Simulation summary

When Ag<sub>2</sub>GeSTe<sub>2</sub> (#36) (-0.8% uniaxial strain along [100]) is calculated with PET-OMAD-S+D3(BJ) (machine-learned potential), the V/N is 25.5 Å3/atom. When C<sub>10</sub>H<sub>18</sub>Br<sub>2</sub>N<sub>4</sub>S<sub>2</sub>Sn (#2) (+2.4% uniaxial strain along [010], other dimensions held) is calculated with rVV10, the tension-positive uniaxial stress is 0.574 GPa. We ran DFT-LDA on MnSn<sub>2</sub>O<sub>2</sub>Cl<sub>2</sub> (#12) (spins parallel) and found that its magnetic moment is 0.71 μB/atom. We ran GGA-PBEsol on ZrW<sub>2</sub>TaC<sub>4</sub> (#12) and found that its enthalpy of formation is -0.37 eV per atom. When CrO2Cl2 (P21) (at 0.5 GPa) is calculated with rev-vdW-DF2, the V/N is 20.1 Å3/atom. When Hf<sub>3</sub>Pt<sub>2</sub>NiSi<sub>3</sub> (#44) is calculated with PET-OMat-S (machine-learned potential) (remark: without LO-TO splitting), the top zone-centre optical mode is 320 1/cm. We ran rev-vdW-DF2 on LuHBrI (#164) (P-3m1 order with 25% unlike pairs) and found that its enthalpy of formation is -1.50 eV per atom. When AgCuSe (eucairite) is measured, the density is 7.887 g/cm³ (X-ray density). When AgCuSe (P63/mmc) is calculated with r²SCAN, the density is 7.658 g/cc, the mean distance to the closest neighbouring atom is 2.589 angstrom, the unit-cell edge length a is 4.118 angstrom, the unit-cell edge length c is 7.394 angstrom and the mean bond length between the Ag site and its 12 nearest neighbours is 3.012 angstrom. We ran DFT-LDA on AuIn<sub>2</sub>BiSe<sub>2</sub> (#119) and found that its V/N is 30.3 Å3/atom. When Hf<sub>3</sub>SnSe<sub>8</sub> (#166) is calculated with BEEF-vdW, the density of states within about 0.4 eV of the Fermi energy is 0.204 states/eV per atom. We ran HSEsol on Ti2Fe2Rh2AlGa (P-4m2) and found that its calculated VBM–CBM gap is 1.04 eV. In experiments on unstrained HgS (F-43m), the volume is 25.05 Å³/atom (diffraction). When metacinnabar (HgS) (-1.2% uniaxial strain along [111]) is calculated with sX-LDA, the V/N is 25.4 Å3/atom. When ordered Si<sub>0.5</sub>Sn<sub>0.5</sub> (#156) is calculated with r²SCAN, the directionally averaged hole effective mass (harmonic mean) is 0.128 m_e. When Co3Pt2 (P-3m1) is calculated with EAM (force field), the V/N is 12.9 Å3/atom. We ran SCAN+rVV10 on NbSSe (#160) and found that its V/N is 20.9 Å3/atom. When rocksalt NpS is calculated with PET-OMat-S (machine-learned potential), the V/N is 20.8 Å3/atom. When unstrained PbTe (rock salt, Fm-3m) is measured, the density is 8.2 g/cm³ (300 K). We ran HSE on PbTe (#194) (-2% uniaxial strain along [0001]) and found that its unit-cell edge length a is 4.565 angstrom, its unit-cell edge length c is 7.755 angstrom, its density is 7.945 g/cc, its mean distance to the closest neighbouring atom is 3.272 angstrom, its shortest Te–neighbor distance in the first coordination shell is 3.272 angstrom and its distance from Te to its farthest first-shell neighbor is 3.272 angstrom. When HfNbPtS<sub>6</sub> (#156) (-4.5% biaxial strain in the (0001) plane, other dimensions held) is calculated with rev-vdW-DF2, the calculated VBM–CBM gap is 0.00 eV. When FeCo<sub>3</sub>Si<sub>2</sub> (#12) is calculated with GGA-PBEsol, the V/N is 10.5 Å3/atom. When CuIn<sub>3</sub> (#194) is calculated with DFT-LDA (remark: doubtful: it includes the strain energy of another functional's geometry), the energy per atom referenced to the P3m1 structure is 64.71 meV atom⁻¹. We ran WC on Zn2Ge2PAs3 (Fmm2) (remark: doubtful: it includes the strain energy of another functional's geometry) and found that its relative energy vs. C2 ordering is 21.36 meV atom⁻¹. When Pd<sub>2</sub>SiGe<sub>2</sub> (#160) is calculated with r²SCAN, the enthalpy of formation is 0.14 eV per atom. We ran r2SCAN+D3(BJ) on C<sub>4</sub>H<sub>12</sub>Si (#62) (at 8 GPa) and found that its electron effective mass m* is 0.58 m_e. When PbSn<sub>2</sub>HgS<sub>4</sub> (#65) is calculated with r²SCAN, the density of states within about 0.2 eV of the Fermi energy is 0.126 states/eV per atom.